Compound	Space group	System	Method	Remark	Result	experiment
ordered NaCl<sub>0.8</sub>Br<sub>0.2</sub>	R-3m, #166	-	LDA (VWN)	-	theoretical E<sub>g</sub> 3.93 eV	-
ordered Mg<sub>0.5</sub>Hg<sub>0.25</sub>Zn<sub>0.25</sub>S	P4mm, #99	-	DFT-PBEsol	-	ΔE<sub>f</sub> -0.84 eV per atom	-
DyFePd<sub>4</sub>	P-6m2, #187	lattice parameters set to DyFeNi<sub>4</sub> values	DFT-PBEsol	-	spin polarization near the Fermi level -57.68 %; largest atomic spin magnetic moment 4.673 μ_B	-
MnBi	P63/mmc	no spin	DFT-PBEsol	-	mean density of states in a window of roughly ±0.4 eV centred on E<sub>F</sub> 1.255 states/eV per atom	-
AsVO<sub>4</sub>	Cmcm, #63	-	hybrid DFT (HSE06)	-	magnetic moment per atom 0.33 μB per atom	-
Ta<sub>2</sub>NbWO<sub>8</sub>	C2/m, #12	C2/m configuration	DFT-PBE	-	V/N 11.8 Å3/atom	-
antifluorite potassium chlorostannate	-	-	MACE-MPA-0 (machine-learned potential)	-	V/N 29.6 Å3/atom	volume 27.64 Å³/atom (diffraction)
ordered CuIn<sub>0.75</sub>Ga<sub>0.25</sub>O<sub>2</sub>	P2/m, #10	uniaxial [100] strain of +3%, laterally clamped	DFT-PBEsol	doubtful: the gap is so narrow that the bands may be inverted	electron effective mass m* 0.47 m0	-
ordered HfSn<sub>0.5</sub>Si<sub>0.5</sub>O<sub>4</sub>	I-4m2, #119	-	r2SCAN+D3(BJ)-ATM	-	electron effective mass m* 0.58 m0	-
HfTa2ZrSi4	Pmm2	+2% biaxial strain in the (001) plane, other dimensions held	DFT-PBE	-	mean density of states in a window of roughly ±0.2 eV centred on E<sub>F</sub> 0.446 states/eV per atom; average of the two in-plane principal stresses (tension taken as positive) 6.508 GPa	-
Al	Fm-3m	-3.6% biaxial strain in the (110) plane	DFT-PBEsol	doubtful	strain energy per atom 15.78 meV/atom	-
ordered CoGe<sub>0.4</sub>Si<sub>0.6</sub>	C2/m, #12	-0.75% biaxial strain parallel to (001)	DFT-PBEsol	-	mean density of states in a window of roughly ±0.2 eV centred on E<sub>F</sub> 0.582 states/eV per atom; spin polarization near the Fermi level -4.75 %; largest atomic spin magnetic moment 0.545 μ_B; strain energy per atom 0.741 meV/atom; average of the two in-plane principal stresses (tension taken as positive) -1.182 GPa	-
CsTlBrF<sub>2</sub>	Imm2, #44	uniaxial [001] strain of +2%	DFT-PBE	-	unit-cell edge length a 7.886 Å; b-axis lattice constant 9.711 Å; c-axis lattice parameter 7.747 Å; volumetric mass density 5.096 g/cm3; mean nearest-neighbour distance 2.561 Å; shortest bond length from F to its first coordination sphere 2.218 Å	-
Fe3N	P6322	-	MACE-MPA-0 (machine-learned potential)	-	V/N 10.2 Å3/atom	volume 10.58 Å³/atom (diffraction)
InGa<sub>6</sub>As<sub>2</sub>Sb<sub>5</sub>	R3m, #160	-	PBE+D3	-	ΔE<sub>f</sub> -0.19 eV per atom	-
BiSbSe<sub>3</sub>	-	2D sheet, +2% uniaxial strain along the shortest lattice vector	PET-OMAD-S (machine-learned potential)	-	strain energy per atom 1.665 meV/atom; uniaxial membrane stress (negative in compression) 0.917 N/m	-